Simulation summary

* AgCuIn4 (Cmme): PBEsol mean atomic volume 20 Å³ per atom
* Cd2ZnTe3 (I-4m2, tetragonal): PBEsol mean atomic volume 32 Å³ per atom
* YGaIn4N6 (P-3m1, trigonal): PET-OMAD-S+D3(BJ) (machine-learned potential) mean atomic volume 12 Å³ per atom
* PdTeSe (P3m1, trigonal): r2SCAN mean atomic volume 23 Å³ per atom
* Ru2NiPt3Al6 (Cm, monoclinic): r2SCAN mean atomic volume 13 Å³ per atom
* FeCo3PtNi3 (P4mm, tetragonal): EAM (force field) mean atomic volume 11 Å³ per atom
* CuAu-ordered Ga2SbAs (P-4m2): CHGNet 0.3.0 (machine-learned potential) mean atomic volume 27 Å³ per atom
* Mg2Y4Ni2CuAg (Amm2, orthorhombic): PBEsol mean atomic volume 21 Å³ per atom
* CaMgO4 (P2_1/c, monoclinic): MACE-MPA-0 (machine-learned potential) mean atomic volume 12 Å³ per atom
* PbCd5Se3S2Te (Cm, monoclinic): PBEsol mean atomic volume 29 Å³ per atom
* tetragonal hafnium oxide: PBEsol+U mean atomic volume 11 Å³ per atom; vs experimental value: HfO2 (P21/c): volume 11.53 Å³/atom (diffraction)
* LiNa2AgO2 (C2/c, monoclinic): MACE-MPA-0 (machine-learned potential) mean atomic volume 15 Å³ per atom
* BaCaF4 (R-3m): PET-OMat-S (machine-learned potential) mean atomic volume 17 Å³ per atom
* ordered VSn0.25Ge0.75H (P-6m2, hexagonal): PBEsol mean atomic volume 11 Å³ per atom
* Al (Fm-3m): rSCAN mean atomic volume 16 Å³ per atom; vs experimental value: volume 16.41 Å³/atom (diffraction)
* Na2HF (P4/mmm, tetragonal): PBEsol mean atomic volume 13 Å³ per atom
* HfSiO4 (P2): SevenNet-0 (machine-learned potential) mean atomic volume 16 Å³ per atom; vs experimental value: HfSiO4 (I41/amd): volume 10.73 Å³/atom (diffraction)
* fluorite-type nickel disilicide: PBEsol mean atomic volume 13 Å³ per atom; vs experimental value: volume 13.17 Å³/atom (diffraction)
* barium nonahydridorhenate (P6_3/mmc, hexagonal): PBE mean atomic volume 11 Å³ per atom
* Sc3AlN4 (Pm-3m): SevenNet-0 (machine-learned potential) mean atomic volume 11 Å³ per atom
* Pt2TeSe3 (P2/m): LDA mean atomic volume 21 Å³ per atom
* ordered Hf0.4Zr0.2Ti0.4S2 (C2, monoclinic): PBE+D3(BJ) mean atomic volume 20 Å³ per atom
* spinel NiIn2O4: PBEsol mean atomic volume 13 Å³ per atom
* Zr2SnPbH6 (Amm2, orthorhombic): PET-MAD-S 1.6 (machine-learned potential) mean atomic volume 13 Å³ per atom
* Mn3Ge (P6_3/mmc, hexagonal): PBE mean atomic volume 12 Å³ per atom
* InPN2O (Cm, monoclinic): PBEsol mean atomic volume 13 Å³ per atom
* MgZn3O4 (Cm): PBEsol mean atomic volume 12 Å³ per atom
* NaAgLi2S2 (P-4m2): PBE+D3 mean atomic volume 18 Å³ per atom
* ordered Al0.5In0.5GaO3 (R3, rhombohedral): MACE-MPA-0 (machine-learned potential) mean atomic volume 10 Å³ per atom
* MoWSi4 (Cmmm): PBEsol mean atomic volume 13 Å³ per atom
* Mo3Se5S (Cm): GFN1-xTB (tight binding) (remark: doubtful: it relaxed to a cell whose proportions differ from the given one's by over 8%) mean atomic volume 20 Å³ per atom
* TiNbSi4 (F222): PBEsol mean atomic volume 14 Å³ per atom